full-Heusler FeCo2In, (110) surface, 4.2 Å film by DFT (PBE) => work function 4.25 eV
ScZr [P3m1], tungsten-for-scandium substitution (site 2 of 5), 20% W by rSCAN => density of states within about 0.4 eV of the Fermi level 1.272 states/eV per atom
ordered Zr0.5Ti0.5SiGe [P2] by PET-OMat-S (machine-learned potential) => energy of formation -0.48 eV/atom
Ni2TlS2, (101) thin film, about 7 Å thick, with Se for the outermost S by HSE03 => theoretical band gap 0.00 eV
In2AlAs2Sb [Imm2] by r2SCAN meta-GGA => mean electron mass 0.04 m_e
TiW3Al2C2 [P3m1], (11-20) surface, 7.5 Å film by r2SCAN meta-GGA => work function 3.96 eV
ordered InTe0.5S0.5, 2D slab by HSE06 hybrid DFT (remark: doubtful) => electron affinity 3.87 eV
ordered W0.5Mo0.5Si2 [P21/m], neutral silicon vacancy (next to 3 Mo, 5 Si and 2 W), 24-atom cell by DFT (PBEsol) => density of states within about 0.4 eV of the Fermi level 0.383 states/eV per atom
θ-Al2O3 [C2/m] by MACE-MPA-0 (machine-learned potential) => energy of formation -3.16 eV/atom; vs experiment: Al2O3 (corundum, R-3c): formation enthalpy -1675.7 kJ/mol, or -3.4735 eV/atom (single crystal, 298.15 K, combustion calorimetry)
rhombohedral GeTe, (11-20) surface, 6.2 Å film by PBE0@PBE => theoretical band gap 1.36 eV; vs experiment: bulk GeTe (distorted rock salt, R3m): band gap 0.6 eV
ordered Sc0.8In0.2N [R-3m], oxygen-for-nitrogen substitution (site 2 of 3), 6.67% O by r2SCAN meta-GGA => lattice constant a 3.215 Å, lattice constant c 39.14 Å, mean distance from the doped site to its 6 nearest neighbours 2.303 Å, change in volume per atom -0.308 %
FeSbO4 [F222], neutral iron self-interstitial, 36-atom cell by r2SCAN meta-GGA => largest shift of a host atom 0.715 Å
ScCu2InO4 [P-3m1], neutral indium-on-scandium antisite defect, 32-atom cell by revPBE => theoretical widest gap near the Fermi level 0.881 eV, theoretical gap between filled and empty levels 0.881 eV
BiPd [P63/mmc], (11-20) surface, 13.0 Å film by DFT (PBE) => theoretical band gap 0.00 eV; vs experiment: bulk BiPd (orthorhombic, Cmc21): band gap 0 eV (a metal, no gap)
CdI2-type HfS2, 2D slab, 5 layers by PBE0@PBE => theoretical band gap 2.56 eV; vs experiment: HfS2 (P-3m1): band gap 1.96 eV (n-type)
SnCdSeTe [R3m], (11-20) surface, 4.3 Å film by PET-MAD-S 1.6 (machine-learned potential) => surface energy 0.14 J/m2